DFT results

crystal	space group	system	theory	remark	result	measured
Zr2NiZn	P4/mmm, no. 123	-	HSE12s	-	mean atomic volume 17.4 Å^3/atom	-
ZrNbSn	I4/mmm	+1% biaxial strain in the (110) plane	DFT-r2SCAN	-	lowest optical-branch frequency at the BZ center (negative for an imaginary mode) 85.53 cm-1	-
MgSiN2	I-42d, no. 122	on the lattice of CdSiN2	DFT-r2SCAN	without LO-TO splitting	top zone-centre optical mode 801 cm-1	unstrained MgSiN2 (wurtzite-derived orthorhombic, Pna21): highest zone-centre phonon = 1026 cm⁻¹ (powder, Raman)
LaPdTe	P-6m2, no. 187	-	DFT-PBEsol	-	compression modulus 89 GPa	-
Fe2Pd3Zn	P4/mmm	-	SevenNet-l3i5 (machine-learned potential)	-	elastic stiffness coefficient c44 65.42 GPa; Hill-averaged Poisson ratio 0.394; vL (polycrystal) 5.677 km/s; transverse sound velocity vt of the polycrystalline aggregate 2.376 km/s; elastic Debye temperature θD 331.0 K	-
GeBiSe3	R-3, no. 148	-	rVV10	-	polycrystalline shear modulus in the Voigt-Reuss-Hill approximation 15.40 GPa; Hill Young's modulus EH 39.58 GPa; elastic stiffness coefficient c11 71.35 GPa; elastic stiffness coefficient c12 25.51 GPa; elastic stiffness coefficient c13 17.36 GPa; elastic stiffness coefficient c33 34.42 GPa	-
Rb2ZrCl2Br4	C2/m, no. 12	-	DFT-r2SCAN	-	mean bond length between the Zr site and its 6 nearest neighbours 2.582 Å	-
hexagonal InGaO3	-	+0.75% shear strain between [0001] and [11-20]	SCAN+rVV10	-	elastic strain energy -0.647 meV/atom; τ 0.645 GPa	-
Pb2NiF6	P-3	on the lattice of Sn2NiF6	SCAN0	-	net magnetic moment μ 0.22 μ_B/atom	-
ScInZr2B4	Cmmm, no. 65	-	rMS-RPBEl	-	formation energy 0.14 eV per atom	-
ordered In0.5Al2.5N2P	R3, no. 146	-	HSE12	-	calculated Eg 2.52 eV	-
Ta2NbWRu2	Cmmm, no. 65	+3% uniaxial strain along [001]	DFT-r2SCAN	without LO-TO splitting	top zone-centre optical mode 238 cm-1	-
Ba2SrCaAu	P4/mmm, no. 123	-	DFT-r2SCAN	-	product of resistivity and electron mean free path along the c direction 36.57 10⁻¹⁶ Ω m²	-
BaPdZn2	R-3m, no. 166	+2.4% biaxial strain in the (0001) plane	HSE12s+SOC	-	D(E) averaged from about 0.2 eV below to about 0.2 eV above EF 0.519 states/eV per atom; mean Fermi velocity ⟨vF⟩ 5.825 10⁵ m/s; elastic strain energy 10.29 meV/atom; ⟨σ∥⟩ (tension positive) 2.791 GPa	-
Sc2C	P63/mmc, no. 194	-	DFT-PBEsol	-	formation energy -0.46 eV per atom	-
hexagonal MoP	-	-1.5% biaxial strain in the (11-20) plane	HSE03	-	D(E) averaged from about 0.2 eV below to about 0.2 eV above EF 0.315 states/eV per atom; mean Fermi velocity ⟨vF⟩ 7.340 10⁵ m/s; elastic strain energy 10.77 meV/atom; ⟨σ∥⟩ (tension positive) -8.191 GPa	-
W3Ge	Pm-3n, no. 223	-	RPA@r2SCAN	-	formation energy 0.15 eV per atom	-
Sn2Sb2STe4	P-3m1, no. 164	-	DFT (LDA)	-	polycrystalline shear modulus in the Voigt-Reuss-Hill approximation 28.77 GPa; Hill Young's modulus EH 71.24 GPa; elastic stiffness coefficient c11 90.17 GPa; elastic stiffness coefficient c12 24.10 GPa; elastic stiffness coefficient c13 31.48 GPa; elastic stiffness coefficient c33 59.10 GPa	-
ZnAl2O4 spinel	Fd-3m	-3% biaxial strain in the (110) plane	DFT-r2SCAN	-	static k value 8.1	unstrained ZnAl2O4 (Fd-3m): static permittivity = 8.5 (microwave dielectric measurement)
Ni4ZnAl3	P4/mmm, no. 123	-	HISS	-	D(E) averaged from about 0.2 eV below to about 0.2 eV above EF 0.273 states/eV per atom	-
NbCo2Al3	P4/mmm, no. 123	-	DFT-r2SCAN	-	D(E) averaged from about 0.4 eV below to about 0.4 eV above EF 0.496 states/eV per atom	-
Fr4BiAsSb4	Fmm2, no. 42	-	DFT-PBEsol	-	calculated Eg 0.23 eV	-
Hg3Te2I2	I213, no. 199	-	vdW-DF-cx	-	mean atomic volume 33.4 Å^3/atom	Hg3Te2I2 (C2/c): volume = 34.77 Å³/atom (diffraction)
ordered GaSb0.25P0.75	P-43m, no. 215	-	DFT-PBEsol	-	mixing energy relative to GaP and GaSb in the F-43m structure 60.42 meV/atom	-